DFT results

r²SCAN gives strontium copper manganese fluoride (SrCuMnF<sub>7</sub>) in C2 a net magnetization of 0.3 μB/atom. optB86b-vdW predicts that ordered Hf<sub>0.5</sub>Zr<sub>0.5</sub>N in P-6m2 (under uniaxial strain of +1% in the [1-100] direction) (remark: doubtful) has an average band velocity magnitude at E<sub>F</sub> of 4.612 10⁵ m/s. PET-OMat-S (machine-learned potential) gives titanium niobium nitride (TiNb<sub>2</sub>N<sub>3</sub>) in P4/mmm a lowest zone-center optical phonon frequency (negative if imaginary) of -184.3 cm-1. PET-OMAD-S (machine-learned potential) gives ordered PtGe<sub>0.25</sub>Si<sub>0.75</sub> in Pm (under uniaxial strain of +2% in the [100] direction) an E(ε) − E(0) of 2.138 meV atom⁻¹ and a uniaxial stress (tension positive) of 2.297 GPa. GGA-PBE gives K2PtC2 in P-3m1 (+2% biaxial strain in the (0001) plane, other dimensions held) (remark: doubtful) a hole effective mass (harmonic mean over directions) of 0.498 m0. rSCAN predicts that WC-type NNb has a volume of 11 Å³ per atom. In the lab, it shows a volume of 10.44 Å³/atom (diffraction). GGA-PBE predicts that MnFePt in Fmm2 (-4.5% uniaxial strain along [001]) has a net magnetization of 0.0 μB/atom. GGA-PBE predicts that a two-dimensional (2D) nanosheet of gallium sulfide (GaS) (biaxially strained in plane by +3.6%) has an EA of 4.7 eV. GGA-PBEsol gives hafnium zirconium niobium oxide (Hf<sub>2</sub>ZrNbO<sub>8</sub>) in Pmm2 (-0.8% (001) biaxial strain) an E(ε) − E(0) of 2.834 meV atom⁻¹ and an average in-plane normal stress (+ tensile, − compressive) of -4.911 GPa. r²SCAN gives hafnium titanium nitride (Hf<sub>2</sub>TiN<sub>2</sub>) in R3m (remark: doubtful: the average over energy may be far from the value at the Fermi level itself, and can even change the other way) an electronic density of states near the Fermi level (within about 0.2 eV) of 0.299 states/eV per atom. r²SCAN predicts that the Cu-Zr compound CuZr in Cm (-1.5% (010) biaxial strain) has an electronic density of states near the Fermi level (within about 0.2 eV) of 0.894 states/eV per atom. GGA-PBEsol gives tin lead germanide (SnPbGe<sub>2</sub>) in Pmm2 (-2.4% (100) biaxial strain) (remark: doubtful) an E(ε) − E(0) of 7.630 meV atom⁻¹. r²SCAN gives scandium copper selenide (ScCu<sub>3</sub>Se<sub>3</sub>) in R-3 (10 GPa) a volumetric strain of -10.44 %. PET-OMAD-S (machine-learned potential) predicts that a two-dimensional (2D) nanosheet of zirconium telluride (ZrTe<sub>2</sub>) has a lowest zone-center optical phonon frequency (negative if imaginary) of 99.26 cm-1. PBE+D3(BJ) predicts that Br<sub>2</sub>InP<sub>2</sub>V in P-6m2 has a lattice parameter a of 3.667 Å, a unit-cell parameter c of 11.75 Å, a ρ of 4.702 g/cc, a mean distance to the closest neighbouring atom of 2.601 Å, a min. In–1NN distance of 2.916 Å and a d<sub>max</sub> from In to its first coordination shell of 2.916 Å. GGA-PBE gives Ge9Si7 in P3m1 (+1.5% biaxial strain in the (10-10) plane, other dimensions held) a mean distance to the closest neighbouring atom of 2.433 Å, a min. Si–1NN distance of 2.382 Å and a d<sub>max</sub> from Si to its first coordination shell of 2.477 Å. PET-OMat-S (machine-learned potential) gives the Mn-Co-Ni compound MnCo<sub>8</sub>Ni in P3m1 a G<sub>VRH</sub> of 97.99 GPa, an isotropic Young's modulus in the Voigt–Reuss–Hill (VRH) scheme of 235.7 GPa, a C<sub>11</sub> of 281.5 GPa, a C<sub>12</sub> of 84.64 GPa, a C<sub>13</sub> of 40.39 GPa and a C<sub>33</sub> of 295.2 GPa. MACE-MPA-0 (machine-learned potential) gives chromium molybdenum nitride (CrMoN<sub>2</sub>) in P3m1 (P3m1 ordering, 19% unlike pairs) a configurational energy relative to the ordered P3m1 structure containing 12% unlike pairs of 5.039 meV atom⁻¹. PET-OMat-S (machine-learned potential) gives ordered Mg<sub>0.5</sub>Zn<sub>0.5</sub>O in P3m1 (under uniaxial strain of +1.5% in the [0001] direction) a volume of 12 Å³ per atom. GGA-PBEsol gives TiBiFe2O6 in R3, no. 146 (-2.4% [0001] uniaxial strain) a net magnetization of 0.0 μB/atom. HSE06@PBE predicts that 1T-Se<sub>2</sub>Sn has a theoretical VBM–CBM gap of 0.9 eV. In the lab, Se2Sn (P-3m1) shows a band gap of 1.0 eV (1T layered hexagonal (trigonal), optical absorption). GGA-PBEsol gives wurtzite CdTe (relaxed from Cmc2_1) a volume of 34 Å³ per atom. In the lab, CdTe (F-43m) shows a volume of 34.01 Å³/atom (diffraction). PBE+SOC gives AuCu3-type YIn3 in Pm-3m an electronic density of states near the Fermi level (within about 0.2 eV) of 0.475 states/eV per atom. GGA-PBEsol predicts that yttrium scandium indium nitride (YSc<sub>2</sub>InN<sub>4</sub>) in I4/mmm (+2.25% shear deformation between [110] and [001]) has a theoretical VBM–CBM gap of 0.6 eV.